DFT results

With PET-MAD-S 1.6 (machine-learned potential), we obtain for tetragonal AlGa₂As₂P (I4̄m2) a bulk modulus B of 69 GPa.
With LDA, we obtain for orthorhombic Ru₂AlKO₆ (Imm2) ((001) plane strained biaxially by -1%) a ΔE vs. the undeformed cell of 1.935 meV per atom and an average in-plane normal stress (+ tensile, − compressive) of -3.067 GPa.
Calculations on Ni2Cl3Br (C2/m) with rev-vdW-DF2 yield a net magnetic moment μ of 0.67 μ_B/atom.
Calculations on Mn3WO6 (R3) with GGA-PBE yield a net magnetic moment μ of 0.50 μ_B/atom.
With LDA, we obtain for tetragonal SnSiGe₂ (P4̄m2) (-3% uniaxial strain parallel to [100]) a lattice constant c of 5.860 Å, a density ρ of 5.110 g/cm3, a ⟨dNN⟩ of 2.446 Å, a d_min(Ge–first shell) of 2.396 Å, a maximum distance from Ge to its first-shell neighbors of 2.580 Å and an average lateral strain of 0.819 %.
Calculations on alpha-Si₃N₄ ((101̄0) plane strained biaxially by +1.6%) with GFN1-xTB (tight binding) yield a calculated energy band gap of 4.73 eV. In experiments on unstrained Si3N4 (P31c), the optical gap is 5.6 eV (powder, diffuse reflectance edge).
Calculations on rutile TiO2 (P42/mnm) (-3% biaxial strain in the (001) plane) with GGA-PBEsol yield an a of 4.456 Å, a lattice constant c of 3.009 Å, a density ρ of 4.440 g/cm3, a ⟨dNN⟩ of 1.916 Å, a d_min(O–first shell) of 1.916 Å and a maximum distance from O to its first-shell neighbors of 1.947 Å. Experiment gives unstrained TiO2 (rutile, P42/mnm) a = 4.58 Å and a density of 4.1 g/cm³ (powder).
With PBE+SOC, we obtain for cubic Mo (Fm3̄m) a volume of 16.1 Å³/atom. As measured, Mo (Im-3m) has a volume of 15.59 Å³/atom (diffraction).
Calculations on cubic CdY₂Se₄ (Fd3̄m) with PBEsol0 yield a calculated direct band gap of 2.065 eV.
Calculations on tetragonal AuLi₃Cl₄ (I4/mmm) with PET-MAD-S 1.6 (machine-learned potential) yield a formation enthalpy of -1.53 eV per atom.
Calculations on trigonal Ga₂InBiO₆ (P3̄m1) with GGA-PBEsol yield a lowest zone-center optical phonon frequency (negative if imaginary) of 58.78 cm^-1.
With GGA-PBEsol, we obtain for tetragonal TaAlO₄ (P4̄m2) (under 3 GPa) a volume of 9.6 Å³/atom. Measurements on TaAlO4 (C2/m) at ambient pressure find a volume of 11.73 Å³/atom (diffraction).
With PBE+U, we obtain for triclinic CoRb₄O₃ (P1̄) a maximum site-projected spin moment of 2.540 μB.
With GGA-PBE, we obtain for RhCu2Al6 (C2/m) (at 15 GPa) (remark: doubtful) an average DOS within approximately ±0.2 eV of the Fermi level of 0.256 states/eV per atom.
With GW (G0W0 from LDA), we obtain for tetragonal TiOF₂ (P4/mmm) a calculated energy band gap of 4.17 eV. When TiOF2 (cubic, Pm-3m) is measured, the band gap is 2.97 eV (powder, UV-Vis diffuse reflectance).
Calculations on Cd2BeSe3 (P3m1) with GGA-PBEsol yield a stiffness matrix element C13 of 41.47 GPa, a stiffness matrix element C33 of 117.3 GPa, a stiffness matrix element C44 of 16.29 GPa, a ν_VRH of 0.352, a polycrystalline longitudinal elastic wave velocity vl of 3.880 km s⁻¹ and a polycrystalline transverse sound velocity of 1.855 km s⁻¹.